DFT results

compound	space group	case	experiment	functional	remark	calculated band gap [eV]
Ta5Sb4(001) surface	I4/m, no. 87	5.3-Å-thick slab	-	HISS	-	0.00
AgCuIn2Se4	I-42m	(100) surface, 5.9 Å film	AgCuIn2Se4 (alloy, I-42d): band gap 1.14 eV (film, optical absorption)	HSEsol	-	1.25
Pt2Cu	-	(0001) film, slab thickness of about 13 Å	-	HSE06	-	0.00
Ca5Ag	P4/mmm, no. 123	-	-	r2SCAN+SOC	-	0.00
GeRhTe3	R-3, no. 148	sheet, 2 ML	-	HSE06+D3	-	0.95
Sr2CaIn2As4	C2/m, no. 12	-	-	PBEsol	doubtful: the gap is so narrow that the bands may be crossed or inverted	0.08
Ga2Al2BP5	Cm	-	-	HSE06	-	1.82
MoCo2Al(110) surface	Fm-3m, no. 225	8.2-Å-thick slab	-	HSE06	-	0.00
Pd4CuSn	C2/m, no. 12	-	-	LDA	-	0.00
HfTiV2O8(010) surface	Cmmm, no. 65	9.9-Å-thick slab	-	PBEsol	-	0.00
NiZn2Al6(10-10) surface	P-62m, no. 189	6.0-Å-thick slab	-	HSE12s	-	0.00
rock-salt TaC(001) surface	-	11.1-Å-thick slab	-	r2SCAN+rVV10	-	0.00